Calculations on tetragonal AlF3 (P4/nmm) with Boltzmann equation in r²SCAN yield a relative coherence contribution to the lattice thermal conductivity at 300 K (BTE, r2SCAN) of 30.03 % and an average phonon broadening relative to mode frequency at 300 K from the BTE with the r2SCAN functional of 1.95 %. Calculations on orthorhombic Fe2O4Sr (Cmc2_1) with r2SCAN meta-GGA yield a magnetic moment of 0.00 μ_B/atom. Calculations on a (112)-oriented orthorhombic AlAsO4 surface (Cmcm) with r2SCAN meta-GGA yield an ionization potential (IP) of 8.11 eV. Calculations on monoclinic AsBi2In2Na2Sb5 (Pm) with strained cells' stresses (r²SCAN) yield a P-wave modulus M as provided to AMSET of 39 GPa. With a learned potential, on a structure that the potential relaxed and DFT didn't, we obtain for rhombohedral B3Ba2C9Mg2N9O15Sr2 (R3) a V_MLIP (MLIP-relaxed geometry, not DFT-relaxed) of 10.77 Å³ per atom, a MLFF formation energy E_form of the MLFF-optimised structure without DFT re-optimisation of -1.737 eV per atom and a ΔE_MLIP vs. competing phases (MLIP-relaxed, not DFT-relaxed) of 69 meV atom⁻¹. With r²SCAN+DMFT at 600 K with a fixed double counting, paramagnetic, with an assumed rate for phonons, we obtain for Fe2ZnAl3 (C2) (double counting: fixed, bands: r2scan, kelvin: 600) a DMFT-calculated specific electrical resistance at 600 K of 125 uOhm cm and a Seebeck coefficient S at T = 600 K from dynamical mean-field theory of -14 μV K⁻¹. Calculations on tetragonal BiNd2O2 (I4/mmm) with r2SCAN meta-GGA yield a polarised reflectance contrast ΔR at 633 nm of 51 points and an a* − b* of 37. With r2SCAN meta-GGA, we obtain for orthorhombic CoMnSi4 (Cmce) a ΔHf of -0.30 eV per atom. Calculations on rhombohedral BiCdO3 (R3) (wavelength: 430, thickness: 400, diameter: 20, bias: 0.8, gap: HSE06, bands: semilocal, shift: 0.12) with HSE06, with r²SCAN's spin-orbit correction and a shift set by hand (remark: with an input set by hand) yield a calculated photodiode band gap of 1.87 eV. With r2SCAN meta-GGA, we obtain for cubic N4Sc3Zr (Pm-3m) (spin-orbit: if heavy) a phonon-limited resistivity at 300 K along the most conductive direction (r2SCAN, with any spin-orbit correction) of 11.75 uOhm cm, a r2SCAN electrical resistivity anisotropy ratio (max/min, including any SOC correction) of 1.00, a ρph(77 K) from Ziman's formula (r2SCAN, with any SOC correction) of 0.45 uOhm cm, a phonon-limited TCR at 300 K (r2SCAN, including any SOC correction) of 0.523 % per K, a τ_Drude(300 K) of 16.9 fs and an intraband plasma energy at the r2SCAN level of 4.96 eV. With r²SCAN+rVV10, we obtain for Li6Zn2In4Ga8Se12S5 (P-3m1) a V/N of 22.8 Å³ per atom. Calculations on MgV2N3 (P63/mcm) (double counting: following, bands: r2scan, kelvin: 600, wavelength: 5000) with r²SCAN+DMFT at 600 K with no U on the anions yield an Eg from paramagnetic DMFT optics of 0.0 eV, a 5000 nm optical reflectivity within DMFT of 67 %, a DMFT-calculated linear absorption coefficient for 5000 nm light of 11.8 per μm, a DMFT optical spectral weight below 0.5 eV relative to band theory of 166 %, a DMFT solar absorptance of a flat surface of 56 % and a daylight transmittance of a 10 nm film of the metal from dynamical mean-field theory of 36 %. With HSE06+D3, we obtain for rhombohedral GaI6Sb (R-3) a calculated energy band gap of 2.62 eV. Calculations on the (001) surface of CaYFeO4 (Cmc21) with r²SCAN+U yield a γ_surf of 1.07 J/m². Calculations on rhombohedral CuO2V (R-3m) (temperature: 300) with Boltzmann equation in PET-OMat, on a structure that the potential relaxed and DFT didn't yield a κC/(κP + κC) at 300 K (phonon BTE, ML potential) of 1.06 %, a four-phonon scattering fraction for heat-carrying phonons at 300 K (BTE, MLIP) of 18.5 %, a phonon mean free path at 50% cumulative lattice thermal conductivity at 300 K (BTE, machine-learning potential) of 19.4 nm, a lattice thermal conductivity along the a axis at 300 K from the Boltzmann transport equation with a machine learning interatomic potential of 14.07 W/(m·K), a MLIP-BTE κl ∥ b at 300 K of 14.07 W/(m·K) and a lattice thermal conductivity along [001] at 300 K obtained by solving the BTE with MLIP force constants of 24.70 W/(m·K). With r²SCAN+rVV10, we obtain for Ag3Cd3Ga11Te20 (R3) a density of 5.89 g/cm3, a ΔE vs. competing phases of 23 meV atom⁻¹ and a cohesive energy of 2.99 eV per atom. Calculations on tetragonal GaLiS2 (I-42d) with r²SCAN+rVV10 yield a ΔHf of -1.19 eV per atom. Calculations on monoclinic Li2S3Sn (C2/m) with r²SCAN+rVV10 yield a modulus of elasticity in shear of 35 GPa and a tensile modulus of 85 GPa. With r2SCAN meta-GGA, we obtain for hexagonal Ru7Ta (P-6m2) a V/N of 14.0 Å³ per atom. With r2SCAN meta-GGA, we obtain for tetragonal CTc (I4_1md) a density of 9.33 g/cm3, a ΔE vs. competing phases of 171 meV atom⁻¹, a cohesive energy of 6.83 eV per atom and a N(EF) of 0.46 per eV per atom. With r²SCAN+D4 with independent particles and HSE06's gap, where absorption reaches 1 per μm, we obtain for orthorhombic Ge4S5 (Cmcm) (remark: by direct transitions alone, 0.03 eV above the indirect gap) a photon energy at α = 1 × 10⁴ cm⁻¹ of 1.84 eV. With r2SCAN meta-GGA, we obtain for a (20-23)-oriented hexagonal AsSc4Se3 surface (P6_3/mmc) a γ_surf of 0.97 J/m². With r2SCAN meta-GGA, we obtain for a (10-13)-oriented trigonal Cu2P2Th surface (P-3m1) a γ_surf of 0.80 J/m². Calculations on TaW (Cmmm) with r2SCAN meta-GGA yield a ΔHf of -0.11 eV per atom. Calculations on hexagonal Ge2N5Nb2 (P6_3/mmc) with r2SCAN meta-GGA yield a ΔHf of -0.65 eV per atom. Calculations on orthorhombic As2Ba2Zn (Ibam) (temperature: 300) with Boltzmann equation in r²SCAN yield a Tr(κL)/3 at 300 K from DFT (r2SCAN) and the Boltzmann transport equation of 1.39 W/(m·K), a minimum principal component of κph(300 K) from the BTE at the r²SCAN level of 1.11 W/(m·K), a κL,max/κL,min at 300 K (r2SCAN, BTE) of 1.54, an average frequency-normalised phonon broadening at 300 K at the r2SCAN level of 2.7 % and a relative coherence contribution to the lattice thermal conductivity at 300 K (r2SCAN) of 9.00 %. With r2SCAN meta-GGA, we obtain for Na2Gd3VW4O20 (I-4) a modulus of elasticity in shear of 32 GPa and a tensile modulus of 86 GPa. Calculations on rhombohedral BeLiN (R3m) with vdW-DF3-opt2 yield a V/N of 8.1 Å³ per atom. Experiment gives BeLiN (P21/c) a volume of 8.58 Å³/atom (diffraction). Calculations on monoclinic AsRhSb (P2_1/c) with r2SCAN meta-GGA yield a compression modulus of 131 GPa. With a photodiode's simulation (drift-diffusion from r²SCAN and HSE06, with an input set by hand), we obtain for Y2GaSbO7 (Imma) (wavelength: 248, thickness: 2000, diameter: 50, bias: 3, gap: HSE06, bands: semilocal, shift: 0.22) (remark: with an input set by hand) a PD bandwidth of 1.81 GHz, a QE at 248 nm of 86 %, a bandwidth × quantum efficiency of 1.56 GHz and a saturation photocurrent density of 672.2 A/cm². Calculations on orthorhombic BeCuF4 (Pnma) with r²SCAN+U+rVV10 yield a density of 3.77 g/cm3 and a ΔE vs. competing phases of 33 meV atom⁻¹. Calculations on trigonal C3Mg2MnN6 (P-3m1) with r2SCAN meta-GGA yield a density of 2.80 g/cm3, a ΔE vs. competing phases of 5 meV atom⁻¹ and a cohesive energy of 5.45 eV per atom.